| Compound | Symmetry | System | Functional | Remark | Result | experimental value |
|---|---|---|---|---|---|---|
| NaCl-type sodium bromide | - | +3% strain applied along the [001] axis | PBEsol+D3(BJ) | - | lowest optical phonon at the zone centre (negative if imaginary) 121.2 cm⁻¹; mean electronic relative permittivity 2.982; long-wavelength refractive index (mean over directions) 1.727; birefringence (extraordinary less ordinary index) 0.003 | unstrained NaBr (B1, Fm-3m): refractive index = 1.6412 (at 589 nm); unstrained NaBr (Fm-3m): electronic permittivity = 2.59 |
| HfRe2 | P6_3/mmc, no. 194 | +1.5% equibiaxial strain in (0001) | DFT-PBEsol | - | lowest optical phonon at the zone centre (negative if imaginary) 69.08 cm⁻¹ | - |
| ZrN | P63/mmc | - | DFT (LDA) | - | lowest optical phonon at the zone centre (negative if imaginary) 188.4 cm⁻¹ | - |
| Li2SrTaNbS7 | Cmmm, no. 65 | - | MACE-MPA-0 (machine-learned potential) | doubtful: it relaxed to a cell whose proportions differ from the given one's by over 8% | lowest optical phonon at the zone centre (negative if imaginary) -117.9 cm⁻¹ | - |
| Nb5C2N3 | R-3m, no. 166 | - | PET-MAD-S 1.6 (machine-learned potential) | - | lowest optical phonon at the zone centre (negative if imaginary) 83.64 cm⁻¹ | - |
| ordered Sn0.25Ge0.75Se | Cm, no. 8 | - | SevenNet-l3i5 (machine-learned potential) | - | lowest optical phonon at the zone centre (negative if imaginary) 47.22 cm⁻¹ | - |
| ordered Ba0.5Ca0.5Ga2 | Pmmm, no. 47 | - | MACE-MPA-0 (machine-learned potential) | - | lowest optical phonon at the zone centre (negative if imaginary) 65.08 cm⁻¹ | - |
| 2H delafossite copper aluminum dioxide | - | - | DFT-r2SCAN | - | lowest optical phonon at the zone centre (negative if imaginary) 76.72 cm⁻¹; mean electronic relative permittivity 5.252 | CuAlO2 (R-3m): electronic permittivity = 5.1 (single crystal, in the basal plane, fit to refractive-index dispersion from interference fringes) |
| As2OSe2 | P4/nmm, no. 129 | - | DFT (LDA) | - | lowest optical phonon at the zone centre (negative if imaginary) -162.2 cm⁻¹ | - |
| hexagonal K3Bi | P63/mmc | on the lattice of K3Sb | revPBE | - | lowest optical phonon at the zone centre (negative if imaginary) 28.59 cm⁻¹ | - |
| SrAl2ZrO6 | R32, no. 155 | - | SevenNet-l3i5 (machine-learned potential) | - | lowest optical phonon at the zone centre (negative if imaginary) -212.0 cm⁻¹ | - |
| MgZn3GeO6 | R3m, no. 160 | - | rigid-ion Morse (force field) | - | lowest optical phonon at the zone centre (negative if imaginary) 60.26 cm⁻¹ | - |
| Zn6WO8 | Fm-3m | - | DFT (LDA) | doubtful | lowest optical phonon at the zone centre (negative if imaginary) 50.29 cm⁻¹ | - |
| niobium(IV) sulfide (NbS2) | - | two-dimensional crystal | DFT-PBEsol | - | lowest optical phonon at the zone centre (negative if imaginary) 215.5 cm⁻¹ | - |
| GaBAsSb | Pmm2, no. 25 | - | PET-OMat-S (machine-learned potential) | - | lowest optical phonon at the zone centre (negative if imaginary) 87.20 cm⁻¹ | - |
| Mn3AlC | Pm-3m | - | DFT-PBEsol | - | lowest optical phonon at the zone centre (negative if imaginary) 211.5 cm⁻¹ | - |
| In2AlAs2Sb | Imm2, no. 44 | - | DFT (LDA) | - | lowest optical phonon at the zone centre (negative if imaginary) 45.76 cm⁻¹ | - |
| Ge7C | P-43m, no. 215 | - | DFT-PBE | - | lowest optical phonon at the zone centre (negative if imaginary) 83.15 cm⁻¹ | - |
| SrCaSn2O6 | I-42m, no. 121 | - | MACE-MPA-0 (machine-learned potential) | - | lowest optical phonon at the zone centre (negative if imaginary) -136.7 cm⁻¹ | - |
| ZrIn3N4 | Pm-3m, no. 221 | - | DFT-r2SCAN | - | lowest optical phonon at the zone centre (negative if imaginary) 122.8 cm⁻¹ | - |
| Li2PdO2 | Immm, no. 71 | +3% equibiaxial strain in (100) | PET-OMat-S (machine-learned potential) | - | lowest optical phonon at the zone centre (negative if imaginary) 215.2 cm⁻¹ | - |
| rutile tungsten(IV) oxide | - | - | DFT-r2SCAN | - | lowest optical phonon at the zone centre (negative if imaginary) 133.3 cm⁻¹ | - |
| Ta5W3 | Im-3m, no. 229 | - | PET-OMat-S (machine-learned potential) | - | lowest optical phonon at the zone centre (negative if imaginary) 113.9 cm⁻¹ | - |
| AlNbC2 | P6_3mc, no. 186 | - | DFT-PBEsol | - | lowest optical phonon at the zone centre (negative if imaginary) 102.0 cm⁻¹ | - |